| compound | symmetry | system | theory | calculated band gap [eV] | measured |
|---|---|---|---|---|---|
| BAlN2 | No. 115 | biaxially strained by -0.5% in the (001) plane | PBE+D3(BJ) | 3.10 | - |
| perovskite MgGeO3 | - | biaxially strained by -0.5% in the (001) plane | HSE06@PBE | 4.76 | unstrained MgGeO3 (Pbca): optical gap 5.68 eV (polycrystal, 295 K, diffuse reflectance) |
| MgPbCSe | No. 160 | - | PBEsol | 0.00 | - |
| Hf3N4 | Fd-3m | - | HSE06@PBE | 2.00 | Hf3N4 (cubic Th3P4 type, I-43d): band gap 1.8 eV (nearly direct; spectroscopy combined with theory, soft X-ray spectroscopy) |
| cubic Cs3AlF6 | - | - | PBE0@PBE | 9.58 | - |
| CoBr2 | P-3m1 | - | rev-vdW-DF2 | 0.00 | CoBr2 (P-3m1): band gap 3.0 eV (film, 1 layer, scanning tunnelling spectroscopy) |
| Ag2MgHgAs2S6 | No. 1 | uniaxial strain ε = -1.5% along [100] | PBEsol | 1.23 | - |
| Co2HfSi2 | No. 139 | - | WC | 0.00 | - |